crystal  space group  system  theory  remark  result  experiment
monoclinic Cs2UO2Cl4  C2/m, #12  ε_biax = +1.5% in the (001) plane  DFT-r2SCAN  without LO-TO splitting  highest Γ-point phonon frequency 911 cm⁻¹  unstrained Cs2UO2Cl4 (C2/m): highest zone-centre phonon = 922 cm⁻¹ (infrared spectroscopy)
tetragonal Ga2TeSe4  I4/m, #87  +1% strain applied along the [001] axis  GLLB-SC  -  orientationally averaged effective hole mass (harmonic average) 1.329 m_e  -
orthorhombic TaNiGa  Cmcm, #63  -  SevenNet-l3i5 (machine-learned potential)  -  lowest zone-center optical phonon frequency (negative if imaginary) 60.62 cm⁻¹  -
orthorhombic Ni3Sn2In  Cmcm, #63  -  BEEF-vdW  -  volume per atom 18 A^3/atom  -
tetragonal Sn3Si  I-42d, #122  -  rMS-RPBEl  -  volume per atom 24 A^3/atom  -
Co2NiCu4  P1  -  EAM (force field)  without LO-TO splitting  highest Γ-point phonon frequency 275 cm⁻¹  -
rhombohedral AlB4Sb3As2  R3m, #160  -  DFT-r2SCAN  -  formation enthalpy 0.3 eV atom⁻¹  -
hexagonal Sc6RuSe2  P-62m, #189  at a pressure of 6 GPa  DFT-PBEsol  -  volume per atom 18 A^3/atom  -
Cd2CoHgTe4  Pmm2  -  DFT-r2SCAN  -  magnetic moment 0.0 μ_B/atom  -
Ga2AlAs3  Cmc21  -1.5% uniaxial strain along [100]  DFT-r2SCAN  -  calculated E_g 1.3 eV  -
rhombohedral COS  R3m, #160  -  QSGW  -  calculated E_g^dir 9.665 eV  -
tetragonal ZrRhAl5  P4/mmm, #123  -  SCAN  doubtful: it includes the strain energy of another functional's geometry  formation enthalpy -0.7 eV atom⁻¹  -
tetragonal SnSiP2  I-42d, #122  -  DFT-PBEsol  -  volume per atom 21 A^3/atom  -
tetragonal K2ZrTaN6  P4/mmm, #123  P4/mmm ordering, 67% unlike pairs  rMS-RPBEl  -  density of states N(E) averaged over approximately E_F ± 0.4 eV 1.004 states/eV per atom  -
trigonal Mg4Ta2O9  P-3c1, #165  P-3c1 ordering, 17% unlike pairs  DFT-PBEsol  -  volumetric mass density 5.789 g/cm³; mean NN distance 1.932 Å; unit-cell edge length a 5.259 Å; lattice parameter c 14.45 Å  Mg4Ta2O9 (P-3c1): a = 5.163, c = 14.035 Å (single crystal, single-crystal X-ray diffraction)
orthorhombic Pt3PdNi4  Pmm2, #25  -  PET-OMat-S (machine-learned potential)  -  formation enthalpy 0.0 eV atom⁻¹  -